PBEsol run on orthorhombic TiHfO4 [No. 65] finished: cell volume per atom = 11 Å³ per atom
LDA run on delafossite PdCoO2 [R-3m] finished: cell volume per atom = 10 Å³ per atom
PBE run on cubic Nb3Ta [No. 225] finished: cell volume per atom = 18 Å³ per atom
PET-OMat-S+D3(BJ) (machine-learned potential) run on trigonal Ga8Te2Se3S3 [No. 156] finished: cell volume per atom = 25 Å³ per atom
MACE-MPA-0 (machine-learned potential) run on dhcp Pd [P63/mmc] finished: cell volume per atom = 16 Å³ per atom; vs measured: Pd (Fm-3m): volume 14.71 Å³/atom (diffraction)
PBEsol run on trigonal WTaC [No. 156] finished: cell volume per atom = 13 Å³ per atom
WC run on Ti2NbVO8 [C222] finished: cell volume per atom = 12 Å³ per atom
GFN1-xTB (tight binding) run on 3R-MoSe2 [R3m] (remark: doubtful: it relaxed to a cell whose proportions differ from the given one's by over 8%) finished: cell volume per atom = 20 Å³ per atom
PBE+D3(BJ) run on rhombohedral CdGeCl6 [No. 146] finished: cell volume per atom = 25 Å³ per atom
PBE+D3(BJ) run on MoTe2 [P21/m] finished: cell volume per atom = 24 Å³ per atom; vs measured: MoTe2 (P63/mmc): volume 24.96 Å³/atom (diffraction)
PET-MAD-S 1.6 (machine-learned potential) run on β-HgS [No. 216] finished: cell volume per atom = 26 Å³ per atom; vs measured: volume 25.05 Å³/atom (diffraction)
PET-OMat-S (machine-learned potential) run on rhombohedral Zn3HgCdS5 [No. 160] finished: cell volume per atom = 23 Å³ per atom
PBEsol run on CaF2 [Pnma] finished: cell volume per atom = 12 Å³ per atom; vs measured: CaF2 (Fm-3m): volume 13.58 Å³/atom (diffraction)
PET-OMat-S (machine-learned potential) run on C40 VSi2 [No. 181] finished: cell volume per atom = 13 Å³ per atom; vs measured: volume 12.82 Å³/atom (diffraction)
PBEsol run on MgSc2Al [Fm-3m] finished: cell volume per atom = 20 Å³ per atom
PET-OMAD-S (machine-learned potential) run on 4H-Ag finished: cell volume per atom = 17 Å³ per atom; vs measured: volume 18.04 Å³/atom (diffraction)
PBEsol run on Zn5CdS2Se4 [R3] finished: cell volume per atom = 22 Å³ per atom
PET-OMAD-S (machine-learned potential) run on orthorhombic ZnMg3Te2Se2 [No. 65] finished: cell volume per atom = 23 Å³ per atom
PET-OMAD-S (machine-learned potential) run on monoclinic AlGaInYN4 [No. 8] finished: cell volume per atom = 14 Å³ per atom
PET-OMAD-S (machine-learned potential) run on monoclinic GaAlIn3ScY2N8 [No. 8] finished: cell volume per atom = 12 Å³ per atom
r2SCAN run on orthorhombic NiCoB [No. 69] finished: cell volume per atom = 9 Å³ per atom
PBE run on tetragonal PdFeZrSi2 [No. 119] finished: cell volume per atom = 15 Å³ per atom
PBEsol run on orthorhombic Sn2VSc [No. 31] finished: cell volume per atom = 21 Å³ per atom
vdW-DF-cx run on orthorhombic Sn2HfGeO8 [No. 71] finished: cell volume per atom = 12 Å³ per atom